First-principles data

Crystal; Space group; System; Method; Remark; Result; experiment
sodium diselenide(11-20) surface; P63/mmc, No. 194; 9.3 Å thick film; HISS; -; computed band gap 2.09 eV; -
MnSnSb2O8; Cmmm, No. 65; neutral antisite Sn on the Sb sublattice, 24-atom supercell, referenced to the pure elements; HSE06; "not the ground state; doubtful: it includes the strain energy of another functional's geometry"; formation energy -0.71 eV; -
Cs2NbSeCl5(100) surface; I4mm, No. 107; 7.3 Å thick film; r²SCAN; -; electron affinity 4.41 eV; -
H2V2O5(100) surface; C2/m, No. 12; 17.9 Å thick film; r2SCAN+D3(BJ); -; net magnetic moment 0.22 μB/atom; -
Cd3ZnSe3Te; Cm; (010) surface, 10.7 Å film; HSE06; -; surface energy 0.23 J/m2; -
Ba3LaO4(110) surface; Pmn21, No. 31; 11.5 Å thick film; GGA-PBEsol; -; density of states within about 0.2 eV of the Fermi level 0.391 states/eV per atom; -
Sr2MgIn2(100) surface; P4/mbm, No. 127; 7.9 Å thick film; HSE06; -; density of states within about 0.2 eV of the Fermi level 0.616 states/eV per atom; -
Cu3SbS4; Pmn21, No. 31; substitutional Si on the S site (site 3 of 3), substitution level 1/16; r²SCAN; -; density of states within about 0.4 eV of the Fermi level 0.354 states/eV per atom; -
Co4PtNi; Pmm2, No. 25; -; GGA-PBEsol; without LO-TO splitting; highest zone-center phonon frequency 272 cm-1; -
WTi2VO8(100) surface; Cmmm, No. 65; 9.8 Å thick film; r2SCAN+D3(BJ); not the ground state; computed band gap 0.18 eV; -
Ba2MgZn3Ga4; C222, No. 21; substitutional Au on the Zn site (5-fold site), substitution level 1/9; GGA-PBEsol; -; substitution energy -0.67 eV; -
CsYMnBr6(11-20) surface; P312, No. 149; 14.0 Å thick film; r2SCAN+rVV10; -; net magnetic moment 0.56 μB/atom; -
Li2RhGa; F-43m, No. 216; -; r²SCAN; -; volume 13.1 Å³/atom; volume 13.72 Å³/atom (diffraction)
V2AlC MAX phase; P63/mmc; -; HSE06; -; density of states within about 0.4 eV of the Fermi level 0.414 states/eV per atom; -
Ag2SnSe2Te; Cmc21, No. 36; -; HSE06; -; volume 30.0 Å³/atom; -
ZrSc5Fe4Cu2; I4/mmm, No. 139; -; r²SCAN; -; energy of mixing from Sc3Fe2Cu and Zr3Fe2Cu in the P4/mmm structure -40.67 meV/atom; -
TaNbW2C3; R3m, No. 160; -; PBEsol+DMFT; -; "largest lasting moment of a d shell in the paramagnet 0.048 μB; largest instantaneous moment of a d shell 1.688 μB"; -
Ta2TiSi3C6; P3m1, No. 156; neutral antisite Ti on the Ta sublattice (site 1 of 2), 36 atoms/cell; SG4; -; density of states within about 0.4 eV of the Fermi level 0.306 states/eV per atom; -
ZrSnSSe3; Pm, No. 6; nanosheet, layer count 1; LDA; doubtful: it includes the strain energy of another functional's geometry; formation energy -0.82 eV/atom; -
sodium orthogermanate; P-1, No. 2; -; HSE06; -; "computed widest gap near the Fermi level 4.622 eV; computed gap between filled and empty levels 4.622 eV"; -
Rb2NaIrCl6(11-20) surface; P-3m1, No. 164; 10.5 Å thick film; HSE06; -; computed band gap 3.31 eV; -
K2AuCoO4; Amm2; (010) surface, 8.8 Å film; r²SCAN; -; largest spin moment on one atom 1.627 μB; -
GaAlSSe2; Cc, No. 9; -; r²SCAN; -; "hole mass (harmonic mean over directions) 0.625 m_e; shear modulus (Hill average) 23.70 GPa; Young's modulus (Hill average) 58.05 GPa; Poisson's ratio (Hill average) 0.225; longitudinal speed of sound in a polycrystal 4.119 km/s; transverse speed of sound in a polycrystal 2.454 km/s"; -
BaCdS2(001) surface; Pnma, No. 62; 20.7 Å thick film; TASK; -; ionization energy 6.07 eV; -